Computed values

1. KSrI3 in No. 63: DD-RSH-CAM with spin-orbit coupling theoretical band gap 5.80 eV
2. Cu2PdCl4 in No. 2, no spin: HSEsol theoretical band gap 1.68 eV
3. RuAsTe in No. 14, start: r²SCAN: GW (G0W0@r2SCAN) theoretical band gap 1.37 eV
4. Ca2Zn2SnN4 in R-3m: r2SCAN meta-GGA theoretical band gap 1.24 eV
5. strontium aluminum fluoride in No. 19: DD-r2SCANH with spin-orbit coupling theoretical band gap 13.61 eV
6. Be3H4ClF in No. 1: HSE06 hybrid DFT theoretical band gap 6.84 eV
7. Tl2PbHfS4 in No. 15: r2SCAN+rVV10 theoretical band gap 1.05 eV
8. Ga2Al2Te3Se in No. 156: HSE06 hybrid DFT theoretical band gap 1.45 eV
9. LiMgPdSn-type MnFeCoSi: DFT (PBE) theoretical band gap 0.00 eV
10. calcite-type GaBO3 in R-3c: DD-RSH-CAM with spin-orbit coupling theoretical band gap 7.99 eV
11. manganese gallium selenide in No. 121: r2SCAN meta-GGA theoretical band gap 1.25 eV; vs expt.: MnGa2Se4 (defective chalcopyrite, I-4): band gap = 2.67 eV (single crystal, 0 K, temperature-dependent optical absorption)
12. Mn3CuC in No. 221: DFT (PBE) theoretical band gap 0.00 eV
13. Zr2Cd4O in No. 164: HSE06 hybrid DFT theoretical band gap 0.00 eV
14. Co2Mn2OS3 in No. 5: r2SCAN meta-GGA theoretical band gap 0.63 eV
15. TlCu3S2 in No. 194: HSE06 hybrid DFT theoretical band gap 2.23 eV
16. platinum disulfide in No. 186: HSE06 hybrid DFT theoretical band gap 1.38 eV; vs expt.: PtS2 (P-3m1): band gap = 0.95 eV (layer-type structure)
17. CsSbBr6 in No. 216: r2SCAN+rVV10 theoretical band gap 0.52 eV
18. Cs2PbZnF6 in No. 225: HSE06 hybrid DFT theoretical band gap 5.78 eV
19. Li5Sc2Nb2C3 in No. 164: r2SCAN meta-GGA theoretical band gap 0.00 eV
20. lanthanum yttrium sulfide in No. 62: r2SCANh theoretical band gap 1.72 eV; vs expt.: LaYS3 (P21/m): band gap = 2.0 eV (at an unstated temperature)
21. ordered Cs0.5Rb0.5Sn in No. 15: HSE06 hybrid DFT theoretical band gap 1.40 eV
22. In2TiBr6 in No. 87: r2SCAN+rVV10 theoretical band gap 1.11 eV
23. AsSeS in No. 43: r2SCAN meta-GGA theoretical band gap 2.34 eV
24. La3GeC in No. 123: r2SCAN meta-GGA theoretical band gap 0.00 eV